DFT results

DFT (LDA) run on tetragonal RbMgH2F (P4/mmm, tetragonal) finished: volume = 13 Å^3/atom
DFT (r2SCAN) run on rhombohedral Mg3Zn4Te7 (R3m, rhombohedral) finished: volume = 31 Å^3/atom
DFT (LDA) run on orthorhombic Sc2S2Se (Immm, orthorhombic), uniaxially strained by +2% along [001] finished: volume = 22 Å^3/atom
DFT (PBEsol) run on BiSbGeO5 (Cm), +2.4% uniaxial strain along [001] finished: volume = 15 Å^3/atom
PET-OMAD-S (machine-learned potential) run on trigonal InGa5N6 (P31m, trigonal) finished: volume = 12 Å^3/atom
DFT (r2SCAN) run on monoclinic Lu2Cu2S2TeSe (Cm, monoclinic) finished: volume = 22 Å^3/atom
PET-OMat-S (machine-learned potential) run on GeSi6C (P3m1) finished: volume = 18 Å^3/atom
hybrid DFT (HSE06) run on tetragonal MgPt5As (P4/mmm, tetragonal) finished: volume = 16 Å^3/atom
BEEF-vdW run on trigonal Zr2Au4ZnAl (P-3m1, trigonal) finished: volume = 19 Å^3/atom
PET-MAD-S 1.6 (machine-learned potential) run on orthorhombic IrPb (Cmcm, orthorhombic) finished: volume = 21 Å^3/atom; vs experimental value: IrPb (P63/mmc): volume = 19.21 Å³/atom (diffraction)
DFT (PBEsol) run on monoclinic Sn2Ge3C (Cm, monoclinic) finished: volume = 22 Å^3/atom
rev-vdW-DF2 run on PbSb2O6-type CaSb2O6 (P-31m), -4.5% biaxial strain in the (0001) plane finished: volume = 13 Å^3/atom; vs experimental value: unstrained CaSb2O6 (P-31m): volume = 13.27 Å³/atom (294 K, diffraction)